First-principles data

Task: estimate the DFT-PBE result for NaOCN [P31].
Answer: compression modulus 14 GPa

Task: estimate the r2SCAN+U+rVV10 result for triclinic rubidium manganese fluoride (RbMnF$_4$) [P-1].
Answer: cell volume per atom 14 Å³/atom
In the lab, RbMnF4 (P21/c) shows a volume of 15.33 Å³/atom (293 K, diffraction).

Q: What does r2SCAN+U give for Fe2MoO6 [P42/mnm]?
A: The E$_f$ is -1.8 eV per atom.

Task: estimate the DFT-r2SCAN result for monoclinic CoGeO$_4$H [Pm] (treated as non-magnetic).
Answer: E$_f$ -1.4 eV per atom

Q: What does DFT-PBE give for tetragonal strontium zirconium titanium oxide (Sr$_2$ZrTiO$_6$) [I4/m] (compare: mixture)?
A: The V$_{atom}$ (PBE) is 13.16 Å³/atom and the formation energy ΔE$_f$ at the Perdew–Burke–Ernzerhof level is -3.200 eV per atom.

Q: What does DFT-PBE give for cubic manganese ruthenium telluride (MnRu$_2$Te) [Fm-3m]?
A: The magnetic moment is 1.2 μB per atom.

Q: What does r2SCAN+U give for Na3UF8 [I4/mmm] (remark: the magnetic order is undecided)?
A: The magnetic moment is 0.1 μB per atom.

Q: What does DFT-PBEsol give for orthorhombic titanium tungsten phosphide (TiWP) [Pnma]?
A: The cell volume per atom is 14 Å³/atom.

Q: What does DFT-r2SCAN give for orthorhombic uranium neptunium osmium boride (UNpOsB$_6$) [Pbam]?
A: The E$_f$ is -0.6 eV per atom.

Q: What does DFT-PBE give for tetragonal intermetallic BaAl$_2$ [I4$_1$/amd]?
A: The magnetic moment is 0.0 μB per atom.

Q: What does r2SCAN+D4 give for Hg2OI [C2/m]?
A: The density ρ is 8.60 g/cc and the decomposition energy ΔE$_d$ (compound minus competing phases) is 28 meV atom⁻¹.

Task: estimate the DFT-r2SCAN result for orthorhombic titanium nickel boride (TiNiB) [Pnma].
Answer: magnetic moment 0.1 μB per atom

Task: estimate the r2SCAN+U result for cubic rubidium nickel fluoride (Rb$_2$NiF$_6$) [Fm-3m].
Answer: density ρ 3.84 g/cc and decomposition energy ΔE$_d$ (compound minus competing phases) -108 meV atom⁻¹

Task: estimate the DFT-r2SCAN result for trigonal manganese iron antimonide (Mn$_7$Fe$_2$Sb$_8$) [P3m1].
Answer: theoretical band gap E$_g$ 0.0 eV

Task: estimate the DFT-r2SCAN result for hexagonal intermetallic La$_2$In [P6$_3$/mmc].
Answer: shear modulus of elasticity 16 GPa and Young's modulus 43 GPa

Task: estimate the DFT-r2SCAN result for SrLaTaVO6 [Pc].
Answer: cell volume per atom 13 Å³/atom

Task: estimate the DFT-r2SCAN result for trigonal VLi$_2$HO$_2$ [P-3m1].
Answer: density ρ 3.14 g/cc, decomposition energy ΔE$_d$ (compound minus competing phases) 27 meV atom⁻¹ and cohesive energy E$_c$ 4.49 eV per atom

Task: estimate the DFT-PBE result for VO(OH) [Cmc21].
Answer: site magnetic moment (max.) 1.17 Bohr magnetons, net magnetization 0.00 T and energy change from FM to the most stable non-FM ordering -104 meV per magnetic atom

Task: estimate the r2SCAN+D4 result for monoclinic PtICl [Pc].
Answer: E$_f$ -0.3 eV per atom

Task: estimate the DFT-r2SCAN result for monoclinic NiRhO$_5$As [C2/c].
Answer: E$_f$ -1.1 eV per atom

Q: What does r2SCAN+U give for rhombohedral lithium silver iron chloride (Li$_2$AgFeCl$_6$) [R-3]?
A: The density ρ is 3.08 g/cc and the decomposition energy ΔE$_d$ (compound minus competing phases) is 3 meV atom⁻¹.

Task: estimate the DFT-r2SCAN result for orthorhombic manganese tantalum nitride (MnTa$_4$N$_5$) [Cmcm].
Answer: E$_f$ -1.2 eV per atom

Task: estimate the r2SCAN+rVV10 result for tetragonal ZrSiS [P4/nmm].
Answer: E$_f$ -1.4 eV per atom

Q: What does DFT-r2SCAN give for hexagonal hafnium nitride (HfN) [P6$_3$/mmc]?
A: The density ρ is 13.75 g/cc, the cohesive energy E$_c$ is 7.49 eV per atom and the N(E$_F$) is 0.10 per eV per atom.
In the lab, HfN (cubic, Fm-3m) shows a density of 13.84 g/cm³ (theoretical) and a cohesive energy of 7.57 eV per atom (atomization energy from thermochemical data at 298 K).

Q: What does DFT-r2SCAN give for orthorhombic potassium copper oxide (K$_2$CuO$_3$) [Cmc2$_1$]?
A: The E$_f$ is -0.9 eV per atom.

Q: What does r2SCAN+rVV10 give for tetragonal barium copper phosphide (BaCu$_6$P$_2$) [I4/mmm]?
A: The magnetic moment is 0.0 μB per atom.

Q: What does DFT-HSE06 give for monoclinic sodium lithium copper oxide (NaLi$_2$Cu$_3$O$_6$) [C2/m]?
A: The cell volume per atom is 10 Å³/atom.

Q: What does DFT-PBE give for orthorhombic scandium copper boride (ScCuB$_4$) [Cmmm]?
A: The theoretical band gap E$_g$ is 0.0 eV.

Task: estimate the r2SCAN+U result for WO(PO4) [Pna21].
Answer: cell volume per atom 14 Å³/atom
Measurements on it find a volume of 13.67 Å³/atom (diffraction).

Task: estimate the DD-r2SCANH with spin-orbit coupling result for triclinic CuKP$_2$S$_6$ [P1].
Answer: theoretical band gap E$_g$ 3.2 eV

Task: estimate the DFT-r2SCAN result for cubic intermetallic Mn$_8$Co$_3$Ni$_3$Cu$_2$ [Pm-3m].
Answer: magnetic moment 2.3 μB per atom

Q: What does DFT-r2SCAN give for Ni3Pt3GeSi2 [P-62m]?
A: The theoretical band gap E$_g$ is 0.0 eV.